Calculations on Sc<sub>4</sub>PSe<sub>3</sub> in Pm-3m, no. 221 (ε<sub>biax</sub> = -1% in the (111) plane) with HSE03 yield a computed energy band gap of 0.0 eV.
Calculations on purple gold (AuAl<sub>2</sub>) with optB86b-vdW yield a lowest Γ-point phonon frequency excluding acoustic modes (imaginary reported as negative) of 224.6 cm⁻¹.
Calculations on RbAu3Si in R3m (+1.5% biaxial strain in the (11-20) plane) with HSE yield a lowest Γ-point phonon frequency excluding acoustic modes (imaginary reported as negative) of 43.34 cm⁻¹.
With r2SCAN+D3(BJ), we obtain for orthorhombic CuGeO<sub>3</sub> in Pmma, no. 51 (-1.5% strain along [010], no Poisson relaxation) (remark: not the ground state; without LO-TO splitting) a highest-frequency Γ mode without LO–TO splitting of 870 cm⁻¹. Measurements on unstrained CuGeO3 (Pmma) find a highest zone-centre phonon of 879 cm⁻¹ (Raman scattering).
Calculations on Ni<sub>2</sub>Zn<sub>2</sub>Ge in P-3m1, no. 164 with PET-OMat-S (machine-learned potential) yield a C<sub>44</sub> of 50.25 GPa, a Poisson's ratio from the Hill-averaged bulk and shear moduli of 0.308, an aggregate compressional wave velocity V<sub>P</sub> of 5.025 km/s, a polycrystalline transverse sound velocity of 2.647 km/s and a Debye temperature from elastic constants of 366.1 K.
With HSE, we obtain for HfGeTe in P4/nmm, no. 129 an average volume per atom of 21 A^3/atom. In experiments on it, the volume is 21.22 Å³/atom (diffraction).
Calculations on ordered In<sub>0.5</sub>Al<sub>0.5</sub>N in R-3m, no. 166 with r²SCAN yield a cell length a of 3.076 Å, a unit-cell parameter c of 15.29 Å, a ρ of 6.753 g cm⁻³, a ⟨d<sub>NN</sub>⟩ of 2.140 Å, a shortest center-to-vertex distance in the In coordination polyhedron of 2.289 Å and a maximum first-shell In–neighbour separation r<sub>max</sub> of 2.289 Å.
Calculations on NaYSeTe in R3m with mBEEF yield a CBM effective mass of 0.54 m0.
With AM05, we obtain for Pt<sub>2</sub>Au in I4/mmm, no. 139 an average volume per atom of 16 A^3/atom.
With r²SCAN, we obtain for SrMn<sub>2</sub>As<sub>2</sub> in I4/mmm, no. 139 (at a pressure of 0.5 GPa) a magnetic moment per atom of 0.0 Bohr magnetons per atom.
With SevenNet-l3i5+D3(BJ) (machine-learned potential), we obtain for SeS<sub>2</sub> in P1, no. 1 an average volume per atom of 27 A^3/atom.
With r²SCAN, we obtain for LiCuIn<sub>2</sub>Te<sub>4</sub> in I-42m, no. 121 an average volume per atom of 32 A^3/atom.